Within hybrid DFT (HSE06), GaAl$_{3}$N$_{4}$ [Pm, No. 6] is found to have a calculated band gap of 4.95 eV. In experiments on Al0.75Ga0.25N (alloy, wurtzite, P63mc), the band gap is 5.25 eV (film, 300 K, deep-UV photoluminescence). Within hybrid DFT (HSE06), cesium ruthenate(VI) (Cs$_{2}$RuO$_{4}$) [Pnma, No. 62] is found to have a calculated band gap of 2.68 eV. Within hybrid DFT (HSE06), K$_{5}$NbO$_{5}$ [Pbcm, No. 57] is found to have a calculated band gap of 2.85 eV. Within hybrid DFT (HSE06), SrFe2OS2 [Pmmn] is found to have a calculated band gap of 2.50 eV. Within DD-RSH-CAM with spin-orbit coupling, Sr2Y2O5 [Pbam] is found to have a calculated band gap of 5.95 eV. Li$_{2}$BaPb$_{3}$ [P6/mmm, No. 191] was studied in DFT (PBEsol), where its calculated band gap equals 0.00 eV. Within hybrid DFT (HSE06), GaSb [I4/mmm] is found to have a calculated band gap of 0.00 eV. Measurements on GaSb (zincblende, F-43m) find a band gap of 0.81 eV (4 K). Within rev-vdW-DF2, CuSb [P6$_{3}$/mmc, No. 194] is found to have a calculated band gap of 0.00 eV. Within DFT (PBEsol), Hf$_{3}$SnC [Cmcm, No. 63] is found to have a calculated band gap of 0.00 eV. Within hybrid DFT (HSE06), GeO [P212121] is found to have a calculated band gap of 1.64 eV. Within hybrid DFT (HSE06), Ag2CdGeTe3Se [Cm] is found to have a calculated band gap of 0.61 eV. Within hybrid DFT (HSE06), strontium zincate (SrZnO$_{2}$) [Pnma, No. 62] is found to have a calculated band gap of 3.89 eV. In the lab, SrZnO2 (Pnma) shows a band gap of 3.95 eV (nanostructure, optical absorption edge).